Simulation summary

PdO<sub>2</sub>F<sub>5</sub> [No. 1] (at 1 GPa) was studied in r²SCAN+D3(BJ), where its density of states within about 0.2 eV of the Fermi level equals 0.678 states/eV per atom.
Mo3Ru4Ti [I4/mmm] was studied in PET-OMat-S (machine-learned potential), where its bulk modulus equals 243 GPa.
L10 FeNi ([001] axis strained uniaxially by +2.4%) was studied in r²SCAN-L, where its volume equals 11.3 Å³/atom. In the lab, unstrained FeNi (P4/mmm) shows a volume of 11.49 Å³/atom (diffraction).
Zr<sub>2</sub>Si (dizirconium silicide) [No. 189] was studied in GGA-PBEsol, where its volume equals 19.3 Å³/atom. In experiments on Zr2Si (I4/mcm), the volume is 19.29 Å³/atom (diffraction).
Sr<sub>3</sub>SnS [No. 221] was studied in GAM, where its longitudinal speed of sound in a polycrystal equals 3.832 km/s, its transverse speed of sound in a polycrystal equals 2.302 km/s and its elastic Debye temperature equals 225.8 K.
Within GGA-PBEsol, EuZnSbF [No. 129] (under +0.75% shear between [001] and [100]) is found to have a density of states within about 0.2 eV of the Fermi level of 2.169 states/eV per atom, a spin polarisation near the Fermi level of 98.71 %, a largest spin moment on one atom of 6.614 μB, an energy relative to the unstrained cell of 0.064 meV/atom and a shear stress of 0.147 GPa.
Ti<sub>2</sub>RuNiBi<sub>2</sub> [No. 122] (with the lattice vectors of Zr<sub>2</sub>RuNiBi<sub>2</sub>) was studied in LC-ωPBE, where its calculated band gap equals 4.28 eV.
Within HSE06 hybrid DFT, PbZrO<sub>3</sub> (lead zirconate) [No. 11] ([010] axis strained uniaxially by -1.2%) is found to have a lattice constant a of 5.617 Å, a lattice constant b of 3.438 Å, a lattice constant c of 7.223 Å, a density of 8.303 g/cm³, a mean distance to the nearest neighbour of 2.122 Å and a shortest distance from Pb to its first shell of neighbours of 2.231 Å. In the lab, unstrained PbZrO3 (Pbam) shows a density of 8.3 g/cm³.